At the G0W0@r2SCAN (with r2SCAN's spin-orbit coupling added) level, BiTh$_3$N$_3$ (C2/m, No. 12) shows a calculated least direct gap by G0W0 with spin-orbit coupling of 1.37 eV and a calculated excess of the least direct gap over the band gap by G0W0 with spin-orbit coupling of 0.53 eV.
At the r2SCAN+U level, Gd$_{16}$Ti$_{15}$O$_{45}$(BO$_3$) (P1, No. 1) shows a density of 7.02 g/cm³ and an energy above competing phases of 22 meV/atom.
At the the study of adsorption in HSE06+D4 (starting from r2SCAN's structures) level, HfTaC$_2$(1 1 0) surface (P4/mmm, No. 123) shows an adsorption energy of H by HSE06+D4 of 0.01 eV, an adsorption energy of N by HSE06+D4 of 0.20 eV and an adsorption energy of H less that of N by HSE06+D4 of -0.20 eV.
According to r²SCAN, Ta$_{12}$Re$_4$CuS$_4$ (P$\bar{4}$2m, No. 111) has a density of 14.71 g/cm³, an energy above competing phases of 170 meV/atom, a cohesive energy of 7.13 eV/atom and a states at Fermi level of 0.71 per eV per atom.
At the r2SCAN+rVV10 level, La$_4$Sb$_3$F$_3$ (R$\bar{3}$m, No. 166) shows a volume of 25 Å³ per atom.
At the HSE06+D3 level, ScAlTe3 (Cmc21) shows a net magnetic moment of 0.0 μB per atom.
At the PBEsol level, Fe2GeO5 (Pnma) shows a bulk modulus of 125 GPa.
As measured, ZnV2O6 (monoclinic ambient phase, C2/m) has a bulk modulus of 129 GPa (300 K, high-pressure synchrotron powder XRD). At the r²SCAN level, zinc metavanadate (ZnV$_2$O$_6$) (Cmce, No. 64) shows a bulk modulus of 50 GPa.
According to B3LYP, Bi5TiSi5BO21 (P1) has a net magnetic moment of 0.0 μB per atom.
At the r²SCAN level, ZrTaGa4 (Pmma) shows a formation energy of -0.4 eV per atom.
At the r2SCAN+rVV10 level, Ag2S3 (Fdd2) shows a calculated least direct gap of 1.01 eV.
At the r2SCAN+rVV10 level, Ba$_2$Bi$_2$O$_7$ (R$\bar{3}$m, No. 166) shows a volume of 16 Å³ per atom.
According to the study of doping limits (r2SCAN+rVV10, against HSE06's band edges), AlGeTe (R-3m) has a n-type doping limit below the conduction-band bottom of 0.29 eV and a p-type doping limit above the valence-band top of -0.58 eV.
According to HSE06, Ba3GeI2 (C2/m) has a calculated least direct gap of 0.87 eV, a calculated band gap with spin-orbit coupling of 0.65 eV, a density of 4.53 g/cm³ and an energy above competing phases of -29 meV/atom.
According to r2SCAN with spin-orbit coupling, Zr2Si2Te4Se3 (P-1) has an inversion energy by r2SCAN (negative if inverted) of 0.04 eV.
According to r²SCAN, RaTiO$_3$(1 2 1) surface (Pbcm, No. 57) has a surface energy of 0.8 J/m².
At the r2SCAN+rVV10 level, TaSe$_5$ (Cmcm, No. 63) shows a formation energy of -0.4 eV per atom.
According to the study of adsorption in HSE06+D4 (starting from r2SCAN+rVV10's structures), the (001) surface of Cu2CoSiS4 (I-42m) (slab: large) has an adsorption energy of CO by HSE06+D4 of -0.71 eV.
According to r²SCAN, V$_2$Mo$_2$O$_{11}$ (Pmmn, No. 59) has a volume of 13 Å³ per atom.
At the RPBE level, A15 Mo$_3$Sn(1 0 0) surface (Pm$\bar{3}$n, No. 223) (slab: large) shows an adsorption energy of N by RPBE of -1.19 eV, an adsorption energy of O by RPBE of -1.33 eV and an adsorption energy of N less that of O by RPBE of 0.15 eV.
At the r²SCAN level, YTcN$_2$ (Pnma, No. 62) shows a net magnetic moment of 0.0 μB per atom.
According to r²SCAN, SrNdGaO$_4$ (Aem2, No. 39) has a shear modulus of 81 GPa and a Young's modulus of 205 GPa.
At the r²SCAN level, BaNi$_2$P$_4$(0 0 1) surface (Cccm, No. 66) (NM calculation) shows a surface energy of 0.6 J/m².
According to r²SCAN, ordered Sn$_{0.5}$Si$_{0.5}$O$_2$(1 0 0) surface (I4$_1$md, No. 109) has a surface energy of 1.1 J/m².
At the r2SCAN+rVV10 level, InAsTe$_3$ (P2$_1$/m, No. 11) shows a shear modulus of 17 GPa and a Young's modulus of 43 GPa.
According to HSE06, ordered In$_{0.5}$Al$_{0.5}$P (P$\bar{4}$m2, No. 115) has a volume of 23 Å³ per atom.
At the HSEsol level, Cs$_{15}$AgPd$_8$I$_{16}$Cl$_{32}$ (Imm2, No. 44) shows a volume of 33 Å³ per atom.
According to r²SCAN, ordered Na$_{0.5}$Li$_{0.5}$F(0 0 1) surface (P4/mmm, No. 123) (remark: perhaps lowered by a distortion) has a surface energy of 0.4 J/m².
According to r2SCAN+rVV10, KGaGe$_4$Se$_{10}$ (I$\bar{4}$, No. 82) has a volume of 35 Å³ per atom.
At the RPBE level, the (0001) surface of Rh3InBi2 (P6/mmm) shows an adsorption energy of H by RPBE of -0.53 eV.
Experimentally, GaN (hexagonal, P63mc) has a density of 6.1 g/cm³ (293 K). Experimentally, GaN (wurtzite, P63mc) has a cohesive energy of 203 kcal/mol. At the r²SCAN level, rock-salt gallium nitride (Fm$\bar{3}$m, No. 225) shows a density of 7.42 g/cm³, an energy above competing phases of 475 meV/atom and a cohesive energy of 3.99 eV/atom.
According to r²SCAN, Y$_2$HfTa$_2$Ge$_4$ (P2$_1$, No. 4) has a net magnetic moment of 0.0 μB per atom.